With HSEsol, we obtain for ScZrAg₄Ga₂ (P6̄m2) a computed band gap of 0.0 eV.
With rVV10, we obtain for HfZrS₄ (P2/m) a computed band gap of 0.8 eV.
With HSE03+SOC, we obtain for SrCaHf2O6 (Imm2) a computed band gap of 5.5 eV.
When unstrained ZnGeP2 (I-42d) is measured, the band gap is 2.1 eV (single crystal, 300 K). With hybrid DFT (HSE06), we obtain for chalcopyrite ZnGeP2 (I-42d) (-0.5% biaxial strain in the (001) plane) a computed band gap of 1.9 eV.
As measured, FePS (P21/c) has a band gap of 0.25 eV (arsenopyrite type, ceramic, thermal gap, from data above 500 K, resistivity versus temperature). Calculations on FePS (P2₁/c) with DFT-LDA yield a computed band gap of 0.5 eV.
Calculations on Ru₃RhSn₈ (P422) (biaxially strained by +2% in the (100) plane) with AM05 yield a computed band gap of 0.0 eV.
With WC, we obtain for Mg₂SeTe (R3̄m) (biaxially strained by -1.6% in the (0001) plane) a computed band gap of 0.4 eV.
With hybrid DFT (HSE06), we obtain for GeC (P4₂/mnm) a computed band gap of 3.1 eV.
With DFT (r2SCAN), we obtain for Mo₃Ag (Pm3̄n) a computed band gap of 0.0 eV.
Calculations on Nb3Mo2Co (P4/mmm) with HISS yield a computed band gap of 0.0 eV.
In experiments on Ti3Au (A15, Pm-3n), the band gap is 0 eV (a metal, no gap). With hybrid DFT (HSE06), we obtain for Ti₃Au (I4/mmm) a computed band gap of 0.0 eV.
Calculations on Li₂ClI (I4̄2d) (biaxially strained by -1.5% in the (001) plane) with evGW0@PBEsol yield a computed band gap of 6.9 eV.
With DFT (r2SCAN), we obtain for AuCu₂Ag (Pmmm) a computed band gap of 0.0 eV.
With DD-RSH-CAM+SOC, we obtain for Cd₂SrWO₆ (C2/m) a computed band gap of 4.5 eV.
With DFT-LDA, we obtain for Cd₃S₂Te (Imm2) a computed band gap of 0.3 eV.
Calculations on RhGaS (Pmn2₁) (+1% uniaxial strain parallel to [010]) with DFT (PBEsol) yield a computed band gap of 0.2 eV.
With hybrid DFT (HSE06), we obtain for spinel CdIn₂O₄ a computed band gap of 2.5 eV.
Calculations on MgCN2 (P63/mmc) (+4.5% shear strain between [1-100] and [0001]) with HISS yield a computed band gap of 5.7 eV.
With r2SCAN+D3(BJ), we obtain for HP1-SiS₂ a computed band gap of 3.4 eV.
With DFT (PBEsol), we obtain for In₂SiO (R3̄m) a computed band gap of 0.0 eV.
With DFT (PBEsol), we obtain for BaHfP2O8 (P-3m1) (-1.5% biaxial strain in the (0001) plane) a computed band gap of 4.6 eV.
Calculations on tetragonal BaO₂ (-3% [100] uniaxial strain, lateral dimensions fixed) with hybrid DFT (HSE06) yield a computed band gap of 3.9 eV.
Calculations on SnGe2S5Te (P1) (on the lattice of Hf2SnS5Te) with HSE06+D3(BJ) yield a computed band gap of 1.0 eV.
Calculations on ZnCdSn₂P₃As (P1) (biaxially strained by -1% in the (001) plane) with hybrid DFT (HSE06) yield a computed band gap of 1.2 eV.
With HSEsol, we obtain for ZrTeH2 (R3m) a computed band gap of 0.6 eV.
Experiment gives unstrained YTaO4 (phase not stated) an optical gap of 5.1 eV (absorbance spectrum). Calculations on YTaO₄ (Pnc2) (same cell size and shape as ScTaO₄) with hybrid DFT (HSE06) yield a computed band gap of 5.2 eV.
In the lab, unstrained Zr2Si (tetragonal, I4/mcm) shows a band gap of 0 eV (metallic, no gap). Calculations on Zr2Si (I4/mcm) (-0.8% biaxial strain in the (001) plane) with hybrid DFT (HSE06) yield a computed band gap of 0.0 eV.
Experimentally, BeS (F-43m) has a band gap of 5.5 eV. Calculations on BeS (P4₂/mnm) with DD-RSH-CAM yield a computed band gap of 4.9 eV.
With BEEF-vdW, we obtain for SrAgO₂ (P4/mmm) (+1.6% [001] uniaxial strain, lateral dimensions fixed) a computed band gap of 0.0 eV.
With HSEsol, we obtain for Ba₃NiO₄ (R3̄c) a computed band gap of 3.4 eV.
As measured, GaSe (P63mc) has a band gap of 3.0 eV (film, 2 layers, 77 K, scanning tunnelling spectroscopy). Calculations on δ-GaSe with RS-DDH yield a computed band gap of 1.9 eV.
With DFT (r2SCAN), we obtain for ScMoN3 (Ama2) a computed band gap of 0.9 eV.